First-principles data

PBE+D3(BJ) predicts that a free-standing 2D crystal of monoclinic W₂MoS₃Se₃ (Cm) (1L) has a computed VBM–CBM gap of 1.71 eV.
PBEsol gives neutral Nb on the Ta site (NbTa) in monoclinic TaNb₃N₄ (C2) (32-atom host supercell) a mean outward displacement of first-shell atoms from the defect site of 0.011 Å and a maximum displacement of a host atom from its unrelaxed position of 0.013 Å.
r²SCAN+D3(BJ) gives CuPt-type InAlP₂ a computed minimum direct band gap of 2.141 eV. In experiments on Al0.5In0.5P (alloy, F-43m), the smallest direct gap is 2.69 eV (film, 5 K).
PBEsol gives the (0001) facet of trigonal Cu₂HfP₂ (P-3m1) (6.1 Å thick film) (remark: doubtful) a WF of 4.25 eV.
LDA gives Pd substituting for Ni in FeCoPtNi (Pmmm) (25% Pd) an average DOS within approximately ±0.4 eV of the Fermi level of 0.898 states/eV per atom, a spin polarization near EF of -40.34 %, a net spin magnetization integrated over the cell of 21.75 μ_B and a largest single-site spin moment (m_max) of 2.883 μ_B.
PBEsol gives the (10-10) facet of rhombohedral TiNbC₂ (R-3m) (4.5 Å thick film) a WF of 3.95 eV.
LDA predicts that rhombohedral GaAlN₂ (R3m) has an average volume per atom of 10.7 A^3/atom.
PBEsol gives the (100) facet of orthorhombic CoMnCTe (Pmn2₁) (8.8 Å thick film) a surface energy σ of 0.11 J m-2.
PBEsol gives rhombohedral In₅P₄Sb (R3m) an E_form of -0.14 eV/atom.
PBEsol gives a free-standing 2D crystal of Hf₂ZrTiS₈ an E_form of -1.51 eV/atom.
PBE gives the (11-20) facet of trigonal GaAl₂N₃ (P3m1) (9.4 Å thick film) a valence band maximum below the vacuum level of 5.67 eV.
r2SCAN predicts that cubic Au₂AgSn (Fm-3m) has an average DOS within approximately ±0.4 eV of the Fermi level of 0.238 states/eV per atom.
PET-MAD-S 1.6 (machine-learned potential) predicts that the (100) facet of orthorhombic SnSi₂CGe₂ (Imm2) (7.7 Å thick film) has a surface energy σ of 1.25 J m-2.
LDA gives a free-standing 2D crystal of rhombohedral InGaSe₂ (R3m) (4 ML) (remark: doubtful) a valence band maximum below the vacuum level of 5.21 eV.
r2SCAN predicts that a free-standing 2D crystal of WMoS₄ has a valence band maximum below the vacuum level of 6.03 eV.
HSE06 predicts that Sn incorporated on the As sublattice (SnAs) in monoclinic Mg₃AsSb (Pm) (site fraction 1/6) has a largest single-site spin moment (m_max) of 0.261 μ_B.